First-principles data

DFT-PBE gives monoclinic Bi2In2Ni3 [C2/m] a length of lattice vector a of 12.90 Å, a b of 4.179 Å, a lattice constant c of 5.526 Å, a density of 9.694 g cm⁻³, a mean nearest-neighbour distance of 2.649 Å and a conventional unit-cell parameter β of 108.6 degrees.

DFT-PBEsol predicts that orthorhombic ordered Sc0.6In0.4N [Immm] has a length of lattice vector a of 3.229 Å, a b of 4.552 Å, a lattice constant c of 16.00 Å, a density of 6.137 g cm⁻³, a mean nearest-neighbour distance of 2.246 Å and an average nearest-neighbor distance around In (CN = 6) of 2.305 Å.

DFT-PBE gives tetragonal ordered Sr0.625Ca0.375 [I4/mmm] a length of lattice vector a of 8.342 Å and a lattice constant c of 11.45 Å.

DFT-PBEsol gives As replacing Te (As_Te) (next to 2 Cd and 2 Zn) in orthorhombic Cd2Te3Zn [Imm2] (As doping level: 16.7%) a length of lattice vector a of 4.387 Å, a b of 13.21 Å, a lattice constant c of 6.343 Å, an average nearest-neighbor distance at the 4-coordinate dopant site of 2.501 Å and a change in cell volume per atom of -4.231 %.

DFT-PBEsol predicts that monoclinic Ge2Si4W3 [C2/m] has a length of lattice vector a of 12.13 Å, a b of 4.579 Å, a lattice constant c of 4.579 Å, a density of 10.76 g cm⁻³, a mean nearest-neighbour distance of 2.599 Å and a conventional unit-cell parameter β of 100.9 degrees.

DFT-PBE gives Sn replacing Al (Sn_Al) in monoclinic AlGaN3Y [Cm] (1-in-6 replacement) a length of lattice vector a of 5.899 Å, a b of 10.40 Å, a lattice constant c of 5.243 Å, an average nearest-neighbor distance at the 4-coordinate dopant site of 2.082 Å and a change in cell volume per atom of 2.427 %.

PBE+D3(BJ) predicts that Cl replacing S (Cl_S) (site 3 of 5) in monoclinic Mo3S5Se [Cm] (Cl doping level: 6.67%) has a length of lattice vector a of 12.27 Å, a b of 3.169 Å, a lattice constant c of 9.520 Å, an average nearest-neighbor distance at the 3-coordinate dopant site of 2.491 Å and a change in cell volume per atom of -0.059 %.

DFT-PBE predicts that rhombohedral CaCdGe2Li4 [R-3m] has a length of lattice vector a of 4.615 Å and a lattice constant c of 23.29 Å.

PBE+D3(BJ) predicts that hexagonal Al2Bi2Cl8Cu2S3 [P63/m] has a length of lattice vector a of 6.543 Å, a lattice constant c of 22.96 Å, a density of 3.819 g cm⁻³, a mean nearest-neighbour distance of 2.238 Å and a mean interlayer spacing ⟨d⟩ of 11.48 Å. When it is measured, a = 6.587, c = 22.655 Å (single crystal, single-crystal X-ray diffraction).

rev-vdW-DF2 gives Bi substituting for Pb in PbZnS2 [R-3m] (under -4.5% of biaxial strain in the (0001) plane (on the ordered crystal's own axes), 1 in 8) a length of lattice vector a of 3.749 Å, a lattice constant c of 47.59 Å, an average nearest-neighbor distance at the 3-coordinate dopant site of 2.594 Å and a change in cell volume per atom of -0.746 %.

DFT-PBEsol gives rhombohedral In7Te10 [R32] a length of lattice vector a of 14.86 Å and a lattice constant c of 18.88 Å. As measured, In7Te10 (R32) has a = 14.873, c = 18.91 Å (diffraction).

DFT-PBEsol gives monoclinic ordered Ge1.5Si1.5N4 [Pm] a length of lattice vector a of 7.822 Å, a b of 2.994 Å and a lattice constant c of 7.829 Å.

DFT-PBEsol gives Al substituting for Si (site 1 of 4) in 8H-SiC [P63mc] (12.5% Al) a length of lattice vector a of 3.086 Å, a lattice constant c of 20.50 Å, an average nearest-neighbor distance at the 4-coordinate dopant site of 1.995 Å and a change in cell volume per atom of 2.044 %.

DFT-PBE predicts that Ca replacing Sr (Ca_Sr) (next to 5 P and 1 Sn) in orthorhombic BiP4SbSn2Sr4 [Fmm2] (1-in-8 replacement) has a length of lattice vector a of 8.813 Å, a b of 8.823 Å, a lattice constant c of 18.02 Å, an average nearest-neighbor distance at the 6-coordinate dopant site of 3.106 Å and a change in cell volume per atom of -1.224 %.

DFT-PBEsol predicts that Lu replacing Zr (Lu_Zr) (site 1 of 2) in a sheet of HfS8TaZr2 (1-in-4 replacement) has a length of lattice vector a of 6.201 Å, a b of 7.138 Å, a vertical height h between the lowest and highest atoms of 2.990 Å, an average nearest-neighbor distance at the 6-coordinate dopant site of 2.621 Å and a change in the in-plane area per atom of 2.206 %.

DFT-r2SCAN gives N substituting for C (site 5 of 6) in TaTi2Si3C6 [P3m1] (4.17% N) a length of lattice vector a of 3.197 Å, a lattice constant c of 16.04 Å, an average nearest-neighbor distance at the 4-coordinate dopant site of 1.983 Å and a change in cell volume per atom of -0.369 %.